Computed values

Crystal & Space group & System & Method & Remark & Result & measured \\
\hline
cubic GdRu2 & Fd-3m, cubic & - & LAK & doubtful & density of states N(E) averaged over approximately EF ± 0.2 eV 0.772 states/eV per atom; spin polarization around the Fermi energy 44.56 %; maximum local spin moment 6.940 μB & - \\
rhombohedral ZrWSiN & R3m, rhombohedral & at 5 GPa & DFT-LDA & - & density of states N(E) averaged over approximately EF ± 0.2 eV 0.599 states/eV per atom; average vF 3.646 10⁵ m/s & - \\
rhombohedral CdSiN2 & R3m, rhombohedral & - & PBE+D3 & - & average volume per atom 12 Å³/atom & - \\
rhombohedral ScVC2 & R-3m, rhombohedral & - & PET-MAD-S 1.6 (machine-learned potential) & - & frequency of the lowest Γ-point optical mode (negative values denote imaginary frequencies) 130.8 1/cm & - \\
MnCoNi2 & Pmm2 & -3% biaxial strain in the (001) plane & PET-OMat-S (machine-learned potential) & - & average volume per atom 11 Å³/atom & - \\
tetragonal BaHfFe2Si2 & P4mm, tetragonal & +1.6% biaxial strain in the (100) plane & GGA-PBE & - & average volume per atom 21 Å³/atom & - \\
cubic Sn3SiC4 & P-43m, cubic & +0.5% biaxial strain in the (001) plane & RPBE & doubtful: the k-points may have missed a band edge, or a crossing of bands & electron band mass 0.43 m₀ & - \\
anatase-type zirconium oxide & I41/amd, tetragonal & - & GW (G0W0 from PBE) & - & calculated direct band gap 5.886 eV & ZrO2 (monoclinic, P21/c): smallest direct gap = 5.3 eV (electron energy loss spectroscopy) \\
Te & Pm-3m & - & PET-OMat-S (machine-learned potential) & - & average volume per atom 33 Å³/atom & Te (P3121): volume = 33.99 Å³/atom (diffraction) \\
Pb2LaIrO6 & R-3 & - & GGA-PBEsol & - & net magnetic moment μ 0.1 μB/atom & - \\
monoclinic InGaAs2 & Pm, monoclinic & - & PBE+D3(BJ) & - & calculated E_gap 0.0 eV & Ga0.5In0.5As (alloy, F-43m): band gap = 0.75 eV \\
antifluorite sodium monoxide & - & +3% shear strain between [001] and [110] & DFT-LDA & - & electron band mass 0.33 m₀ & - \\
orthorhombic SrAl2HfO6 & Imm2, orthorhombic & -4.5% uniaxial strain along [100], other dimensions held & DFT-LDA & - & calculated direct band gap 3.953 eV & - \\
Cd2SSe & R-3m & - & revPBE & doubtful & density of states N(E) averaged over approximately EF ± 0.2 eV 0.090 states/eV per atom & - \\
hexagonal PdAgSn2Al2 & P-6m2, hexagonal & - & GGA-PBE & - & mass density 6.689 g/cm³; ⟨dNN⟩ 2.720 Å; length of lattice vector a 4.396 Å; lattice parameter c 7.501 Å; mean Pd-site bond distance (CN = 11) 3.056 Å & - \\
AuGa2 & Fm-3m & - & GGA-PBEsol & - & frequency of the lowest Γ-point optical mode (negative values denote imaginary frequencies) 147.8 1/cm & - \\